compound	symmetry	system	theory	result	measured
scheelite-type barium tungstate	I4_1/a, tetragonal	-	optB88-vdW	unit cell dimension a 5.644 Å; unit-cell parameter c 12.718 Å	a = 5.629, c = 12.728 Å (polycrystal, 97% dense, X-ray diffraction at room temperature)
orthorhombic dysprosium(III) sulfide	Pnma, orthorhombic	-	LDA	formation energy per atom -2.21 eV atom⁻¹	-
orthorhombic silver iodate	Pca2_1, orthorhombic	-	BLYP	cell volume per atom 18.6 Å^3/atom	volume 15.94 Å³/atom (diffraction)
rhombohedral sodium indate	R-3m, rhombohedral	-	optB88-vdW	formation energy per atom -1.85 eV atom⁻¹	-
MnP-type nickel monosilicide	-	-	vdW-DF-cx	unit cell dimension a 5.144 Å; lattice parameter b 3.347 Å; unit-cell parameter c 5.553 Å	a = 5.182, b = 3.334, c = 5.619 Å (powder X-ray diffraction, on the paper's own axes)
chalcopyrite AgFeSe2	I-42d, tetragonal	r2SCAN-optimized structure	G0W0 from HSE06	calculated minimum direct band gap 2.02 eV	-
samarium orthoaluminate perovskite	-	-	AM05	B0 190 GPa	bulk modulus 198 GPa (perovskite, isotropic aggregate)
scheelite-type strontium molybdate	I4_1/a, tetragonal	-	optB86b-vdW	cell volume per atom 14.6 Å^3/atom	volume 14.64 Å³/atom (298 K, diffraction)